{"compound": "SrCaAl2O5", "space_group": "No. 8", "method": "r²SCAN", "onset of strong absorption (10 per μm) [eV]": 5.687, "reflectance at 589 nm [%]": 8.527, "refractive index at 589 nm": 1.825, "extinction coefficient at 589 nm": 0.000, "refractive index at 193 nm": 2.111, "extinction coefficient at 193 nm": 0.202}
{"compound": "Bi2InO4F", "space_group": "No. 12", "system": "biaxially strained by +0.8% in the (001) plane", "method": "HSE06", "onset of strong absorption (10 per μm) [eV]": 4.379, "reflectance at 589 nm [%]": 15.76, "refractive index at 589 nm": 2.317, "extinction coefficient at 589 nm": 0.000, "refractive index at 193 nm": 2.380, "extinction coefficient at 193 nm": 1.428}
{"compound": "Mg3OSe2", "space_group": "No. 71", "method": "PBEsol", "onset of strong absorption (10 per μm) [eV]": 3.569, "reflectance at 589 nm [%]": 21.54, "refractive index at 589 nm": 2.731, "extinction coefficient at 589 nm": 0.050, "refractive index at 193 nm": 2.411, "extinction coefficient at 193 nm": 2.283}
{"compound": "Bi2S3", "space_group": "No. 11", "method": "optPBE-vdW", "onset of strong absorption (10 per μm) [eV]": 1.976, "reflectance at 589 nm [%]": 42.04, "refractive index at 589 nm": 4.604, "extinction coefficient at 589 nm": 0.609, "refractive index at 193 nm": 0.982, "extinction coefficient at 193 nm": 1.538}
{"compound": "Ag3PO4", "space_group": "No. 218", "system": "uniaxial strain ∥ [001]: +1.6%", "experiment": "unstrained Ag3PO4 (P-43n): refractive index = 1.975 (powder, at 589 nm, grain immersion in index oils)", "method": "HSE06", "onset of strong absorption (10 per μm) [eV]": 5.171, "reflectance at 589 nm [%]": 8.656, "refractive index at 589 nm": 1.834, "extinction coefficient at 589 nm": 0.009, "refractive index at 193 nm": 2.163, "extinction coefficient at 193 nm": 0.459}
{"compound": "Ba3V2O8", "space_group": "No. 166", "system": "uniaxial strain ∥ [1-100]: -1%", "method": "r²SCAN", "onset of strong absorption (10 per μm) [eV]": 4.353, "reflectance at 589 nm [%]": 12.94, "refractive index at 589 nm": 2.124, "extinction coefficient at 589 nm": 0.000, "refractive index at 193 nm": 2.151, "extinction coefficient at 193 nm": 0.956}
{"compound": "Ca2OsBiO6", "space_group": "No. 148", "system": "biaxially strained by -1% in the (0001) plane", "method": "HSE12", "remark": "doubtful: the result may have an error that comes from the set-up or the analysis", "onset of strong absorption (10 per μm) [eV]": 3.280, "reflectance at 589 nm [%]": 17.22, "refractive index at 589 nm": 2.419, "extinction coefficient at 589 nm": 0.000, "refractive index at 193 nm": 2.025, "extinction coefficient at 193 nm": 0.883}
{"compound": "Ag2MnSO6", "space_group": "R3", "method": "PBEsol", "onset of strong absorption (10 per μm) [eV]": 1.852, "reflectance at 589 nm [%]": 33.35, "refractive index at 589 nm": 3.468, "extinction coefficient at 589 nm": 0.922, "refractive index at 193 nm": 1.644, "extinction coefficient at 193 nm": 1.019}
{"compound": "CuCd2GaSe4", "space_group": "No. 31", "method": "evGW@r2SCAN", "onset of strong absorption (10 per μm) [eV]": 2.538, "reflectance at 589 nm [%]": 22.98, "refractive index at 589 nm": 2.818, "refractive index at 193 nm": 2.201, "extinction coefficient at 193 nm": 1.685}
{"compound": "LaY5Sc2O12", "space_group": "No. 1", "system": "9 GPa", "method": "HSE06", "onset of strong absorption (10 per μm) [eV]": 6.684, "reflectance at 589 nm [%]": 10.17, "refractive index at 589 nm": 1.937, "extinction coefficient at 589 nm": 0.000, "refractive index at 193 nm": 2.481, "extinction coefficient at 193 nm": 0.009}
{"compound": "InSiTe3", "space_group": "No. 162", "system": "sheared by +1.5% between the [11-20] and [1-100] axes", "method": "HSE03", "onset of strong absorption (10 per μm) [eV]": 1.719, "reflectance at 589 nm [%]": 35.90, "refractive index at 589 nm": 3.772, "extinction coefficient at 589 nm": 0.874, "refractive index at 193 nm": 1.564, "extinction coefficient at 193 nm": 2.657}
{"compound": "MgPb5Se6", "space_group": "R32", "method": "PBEsol", "onset of strong absorption (10 per μm) [eV]": 1.538, "reflectance at 589 nm [%]": 41.11, "refractive index at 589 nm": 4.310, "extinction coefficient at 589 nm": 1.038, "refractive index at 193 nm": 1.032, "extinction coefficient at 193 nm": 1.585}
{"compound": "Pb5GeO8", "space_group": "No. 2", "method": "LAK", "onset of strong absorption (10 per μm) [eV]": 2.956, "reflectance at 589 nm [%]": 19.41, "refractive index at 589 nm": 2.575, "extinction coefficient at 589 nm": 0.000, "refractive index at 193 nm": 1.747, "extinction coefficient at 193 nm": 1.463}
{"compound": "MoO3-II", "space_group": "No. 11", "system": "sheared by +3% between the [100] and [010] axes", "experiment": "unstrained MoO3 (Pnma): refractive index = 2.3", "method": "HSE06", "onset of strong absorption (10 per μm) [eV]": 4.304, "reflectance at 589 nm [%]": 17.37, "refractive index at 589 nm": 2.429, "extinction coefficient at 589 nm": 0.000, "refractive index at 193 nm": 1.894, "extinction coefficient at 193 nm": 1.750}
{"compound": "CsTaF6", "space_group": "No. 166", "method": "HSE06", "onset of strong absorption (10 per μm) [eV]": 8.876, "reflectance at 589 nm [%]": 3.149, "refractive index at 589 nm": 1.431, "extinction coefficient at 589 nm": 0.000, "refractive index at 193 nm": 1.545, "extinction coefficient at 193 nm": 0.000}
{"compound": "CuGaOS", "space_group": "No. 14", "method": "M06-HF", "onset of strong absorption (10 per μm) [eV]": 7.756, "reflectance at 589 nm [%]": 8.314, "refractive index at 589 nm": 1.810, "extinction coefficient at 589 nm": 0.000, "refractive index at 193 nm": 2.007, "extinction coefficient at 193 nm": 0.000}